First-principles data

When Cs₂CaCd₂Se₄ [C2/m] (-1% (010) biaxial strain) is calculated with DFT (r2SCAN), the longest Cd–neighbour distance in the first coordination sphere is 2.771 Å and the lattice strain perpendicular to the (010) planes is 0.633 %.
When silver metasilicate [P2₁/c] is calculated with DFT (r2SCAN), the frequency of the lowest Γ-point optical mode (negative values denote imaginary frequencies) is 24.16 cm^-1.
When Cd₂SnGeAs₄ [I-42m] is calculated with WC, the density of states within about 0.4 eV of the Fermi energy is 0.185 states/eV per atom.
We ran DFT (PBEsol) on Zn₂Al₇ [P-31m] and found that its frequency of the lowest Γ-point optical mode (negative values denote imaginary frequencies) is 98.02 cm^-1, its phonon-limited electrical resistivity ρc at 300 K is 3.847 uOhm cm and its average distance an electron travels between collisions at 300 K is 15.88 nm.
We ran DFT (r2SCAN) on Mg₅CdS₂Se₄ [P1] (remark: without LO-TO splitting) and found that its highest-frequency Γ mode without LO–TO splitting is 333 cm^-1.
When CsAgCdO₂ [C2/m] is calculated with WC (remark: doubtful: it includes the strain energy of another functional's geometry), the formation energy per atom is -0.9 eV/atom.
When zinc disulfide [Pa-3] is calculated with DFT (r2SCAN), the mean phonon thermal conductivity κph at a temperature of 300 K is 2.994 W/mK and the mean κ_lat of the monoisotopic crystal at T = 300 K is 3.010 W/mK.
We ran hybrid DFT (HSE06) on PdAgN₂ [P6₃/mmc] (remark: without LO-TO splitting) and found that its highest-frequency Γ mode without LO–TO splitting is 696 cm^-1.
When YHf₂TaO₈ [I-4m2] is calculated with DFT (PBEsol) (remark: doubtful: two programs disagree under PBEsol), the directionally averaged hole effective mass (harmonic mean) is 2.309 m_e.
When CsScSe₂ [P-3m1] is calculated with hybrid DFT (HSE06), the calculated direct band gap is 2.495 eV.
We ran DFT (LDA) on LiLa₂AuO₂Se₂ [P-4m2] (+0.8% (001) biaxial strain) and found that its strain energy is 0.950 meV/atom and its mean biaxial stress (tension positive) is 1.105 GPa.
When NbW [Pm-3m] is calculated with r²SCAN+D3(BJ), the formation energy per atom is 0.0 eV/atom.
We ran SevenNet-l3i5+D3(BJ) (machine-learned potential) on Rb2PdF6 [Fm-3m] and found that its volume per atom is 18 Å^3/atom. In the lab, it shows a volume of 17.48 Å³/atom (diffraction).
We ran PET-OMat-S (machine-learned potential) on HfAuGa [F-43m] (+1% (001) biaxial strain) and found that its strain energy is 1.905 meV/atom and its mean biaxial stress (tension positive) is 1.512 GPa.
We ran DFT (r2SCAN) on BaCuZnAl [R3m] and found that its basal-plane ρe-ph at 300 K is 23.76 uOhm cm, its phonon-limited electrical resistivity ρc at 300 K is 81.44 uOhm cm, its total EPC strength λ is 0.626 and its average distance an electron travels between collisions at 300 K is 6.732 nm.
When Ba₂LuO₃Br [P4/nmm] is calculated with DFT (r2SCAN), the frequency of the lowest Γ-point optical mode (negative values denote imaginary frequencies) is 36.37 cm^-1, the ⟨ε∞⟩ is 3.808, the n_avg (long-wavelength limit, mean over directions) is 1.951 and the signed birefringence (nε − nω) is 0.030.